formula	space group	case	theory	remark	result	observed
NaAg2AsO4(100)	I-42m	7.4 Å film	HISS	-	calculated bandgap energy 2.7 eV	-
Nb13W3	Amm2	neutral Nb vacancy (site 3 of 7), 32-atom cell	r2SCAN meta-GGA	doubtful: the result may have an error that comes from the set-up or the analysis	mean outward relaxation of the nearest neighbours around the defect -0.040 Å	-
BaAu3Si	C2/m	V_Au⁰ (8-fold site), 30-atom cell	DFT (PBEsol)	-	density of states N(E) averaged over approximately E_F ± 0.4 eV 0.371 states/eV per atom	-
corundum-type Ga2O3(11-20)	-	7.5 Å film	HSE06 hybrid DFT	-	IP 8.2 eV	-
Ba4Au3	C2/m	-	DFT (PBEsol)	-	volume per atom 40 Å³ per atom	-
beta-ZnMoO4	-	-	RS-DDH	-	calculated maximum gap around the Fermi energy 3.798 eV; calculated energy gap between occupied and unoccupied states 3.798 eV	band gap 3.17 eV (powder, diffuse reflectance)
AgAu3In4O8	R-3m	-	r2SCAN meta-GGA	-	volume per atom 15 Å³ per atom	-
Y3As2Bi	P-3m1	(10-10) surface, 3.6 Å film	r2SCAN meta-GGA	-	density of states N(E) averaged over approximately E_F ± 0.2 eV 0.202 states/eV per atom	-
Sc4CoRh5Sn4	Pm	-	r2SCAN meta-GGA	-	mean separation ⟨d⟩ between rhodium and its 11 closest neighbors 2.853 Å; mean separation ⟨d⟩ between cobalt and its 11 closest neighbors 2.800 Å	-
Sc4Pd5Ag(110)	P4/mmm	9.3 Å film	PET-OMat-S (machine-learned potential)	-	γ_surf 1.1 J m-2	-
Zr6GaBi	Pm-3	Ge_Ga, 1 in 4	DFT (PBEsol)	-	ΔE_sub -0.3 eV	-
Rh2O3(II)-type Al2O3	-	As_Al, 1 in 16	MACE-MPA-0 (machine-learned potential)	-	ΔE_sub 6.5 eV	-
ordered BaGa0.5Al0.5	R3m	Cd_Ga, 1 in 7	HSE06 hybrid DFT	-	ΔE_sub 0.7 eV	-
CoAg3TiAl3	P2	-	DFT (PBEsol)	-	mean separation ⟨d⟩ between aluminum and its 12 closest neighbors 2.803 Å; mean separation ⟨d⟩ between titanium and its 12 closest neighbors 2.786 Å	-
Sb8Te3	C2/m	S_Te (6-fold site), 1 in 9	OFR2	doubtful	density of states N(E) averaged over approximately E_F ± 0.4 eV 0.180 states/eV per atom	-
CoPd2Ni5(001)	Immm	15.0 Å film	BEEF-vdW	-	magnetization M 0.7 μB/atom	-
ErAuCu4	F-43m	Y_Er, 1 in 4	DFT (PBEsol)	-	lattice parameter a 7.007 Å; ⟨d_NN⟩ (dopant site, 16-fold coordination) 2.942 Å; relative change in volume per atom 0.163 %	-
Ta2WMn	-	(100) film, about 9 Å thick ({110} on the underlying cubic axes)	v2-sregTM	-	work function φ 4.8 eV	-
ordered CdS0.25Te0.75	R3m	V_Te⁰ (site 1 of 3), 32-atom cell, from the pure elements	HSE06 hybrid DFT	doubtful: it includes the strain energy of another functional's geometry	formation energy 3.0 eV	-
HfTiMo2N2	Pm	neutral Ti-on-Hf antisite, 24-atom cell, from the pure elements	r2SCAN meta-GGA	-	formation energy -0.3 eV	-
Ca2MnBr6	-	Mn_Ca⁰ in a sheet, 27-atom cell	DFT-LDA	-	IP 6.8 eV	-
Cr2Al	P-3m1	(10-10) surface, 10.5 Å film	DFT (PBEsol)	-	density of states N(E) averaged over approximately E_F ± 0.2 eV 0.821 states/eV per atom; spin polarization near E_F -2.50 %; largest on-site spin moment 1.342 μB	-
LaPdSn	Pnma	(001) surface, 4.0 Å film	r2SCAN+SOC	doubtful: it includes the strain energy of another functional's geometry	γ_surf 1.1 J m-2	-
Cs2VOF5(100)	I4mm	12.4 Å film	DFT (PBEsol)	-	conduction band minimum below the vacuum level 4.8 eV	-
Au2ZnGa2	P63/mmc	Cd_Au, 1 in 12	r2SCAN meta-GGA	-	density of states N(E) averaged over approximately E_F ± 0.4 eV 0.335 states/eV per atom	-
Heusler MgPd2Sb(110)	-	4.6 Å film	HSE06 hybrid DFT	-	density of states N(E) averaged over approximately E_F ± 0.2 eV 0.364 states/eV per atom	-
NiSnBi	R-3m	(11-20) surface, 6.4 Å film	DFT-LDA	-	work function φ 4.6 eV	-
FrAt	Pm-3m	Fr_i⁰, 32-atom cell	HSE06 hybrid DFT	-	largest on-site spin moment 0.008 μB	-
BaY2O4	Fd-3m	-	AM05	-	harmonic mean of the directional hole effective masses 1.395 mₑ	-
VRh	P4/mmm	-	vdW-DF	doubtful: it includes the strain energy of another functional's geometry	formation energy per atom -0.3 eV/atom	-
TaRh3(0001)	P63/mmc	11.0 Å film	HISS	-	work function φ 4.6 eV	-
Cd3HgMg2O6	P1	-	HSE06 hybrid DFT	-	calculated bandgap energy 1.8 eV	-